LuTaO$_4$ (Pmn2$_1$) was studied in SevenNet-0 (machine-learned potential), where its average volume per atom equals 21.4 Å^3/atom. When LuTaO4 (P2/c) is measured, the volume is 11.92 Å³/atom (diffraction).